First-principles data

formula, space group, case, method, remark, calculated smallest direct gap [eV], measured
cubic spinel germanium(IV) nitride, -, at 10 GPa, B1WC, -, 3.550, -
Cd4Hg2S4TeSe, P1, -, hybrid DFT (HSE06), -, 1.112, -
KCdAs, P4/nmm, -, vdW-DF3-opt2, doubtful: the gap is so narrow that the bands may be crossed or inverted, 0.109, -
tetragonal SrCuSeF, P4/nmm, lattice parameters set to SrCuSF values, revTPSS, -, 1.694, "SrCuSeF (P4/nmm): band gap = 2.8 eV (film, UV-vis-NIR optical transmission)"
rhombohedral Si2GeSn, R3m, "(0001) plane strained biaxially by +2.4%, remaining dimensions unchanged", hybrid DFT (HSE06), -, 0.312, -
trigonal Ge2As2Te5, P-3m1, "ε_[11-20] = -1.5%, uniaxial", CAM-B3LYP, -, 2.405, -
cubic Hf3SiO8, P-43m, -, hybrid DFT (HSE06), -, 6.091, -
orthorhombic K2PtS2, Cmc21, at 2 GPa, evGW0@r2SCAN, -, 3.519, -